DFT results

1. bcc gold: PW91 volume 17.9 Å³/atom [lab value: Au (Fm-3m): volume 16.88 Å³/atom (293 K, diffraction)]
2. Sr2SnTiO6 (space group P4/mmm), P4mm symmetry prior to optimization: r²SCAN+rVV10 (remark: doubtful: it includes the strain energy of another functional's geometry) formation energy -3.06 eV/atom
3. Mn2NiO3 (space group P-3m1): r²SCAN formation energy -1.64 eV/atom
4. In2AlAsSb2 (space group P3m1), -0.8% (0001) biaxial strain: r²SCAN+SOC (remark: doubtful) density of states within about 0.2 eV of the Fermi level 0.022 states/eV per atom
5. KRbAu2 (space group Fm-3m), -2.4% biaxial strain in the (001) plane: MACE-MPA-0 (machine-learned potential) lowest optical phonon at the zone centre (negative if imaginary) 23.56 cm⁻¹
6. In2TeSe, two-dimensional crystal: rSCAN (remark: doubtful) electron affinity 4.30 eV
7. sodium ferrite (space group C2/m), +0.5% (100) biaxial strain: GGA-PBE lattice constant a 5.361 Å, lattice constant b 3.028 Å, lattice constant c 5.692 Å, density 4.210 g/cm³, mean distance to the nearest neighbour 2.134 Å, shortest distance from Na to its first shell of neighbours 2.390 Å [lab value: unstrained NaFeO2 (phase not stated): density 4.05 g/cm³]
8. YFeF6 (space group P42/m): PBE+U magnetic moment 0.62 μB/atom
9. CuCr4VS8 (space group F-43m): GGA-PBE (remark: not the ground state) volume 17.7 Å³/atom
10. SnGe2SiO8 (space group P-1): RPBE calculated band gap 1.93 eV
11. LiNi3Cu3Sn (space group Amm2): r²SCAN lattice constant a 4.190 Å, lattice constant b 5.185 Å, lattice constant c 9.045 Å, density 8.322 g/cm³, mean distance to the nearest neighbour 2.510 Å, shortest distance from Cu to its first shell of neighbours 2.490 Å
12. PdAgCuSb (space group P3m1): LDA density of states within about 0.2 eV of the Fermi level 0.406 states/eV per atom
13. Pd3Al (space group Pm-3m): SevenNet-l3i5 (machine-learned potential) volume 15.0 Å³/atom
14. Sn5O6 (space group P21/c), +2.4% uniaxial strain along [001]: PBE0 calculated band gap 3.08 eV
15. AgCuS2 (space group P21/c), +1.5% (001) biaxial strain: GGA-PBE longest distance from S to its first shell of neighbours 2.557 Å, strain normal to the (001) plane -1.649 %
16. NiCuAl2 (space group P2/m): PET-OMat-S (machine-learned potential) bulk modulus 131 GPa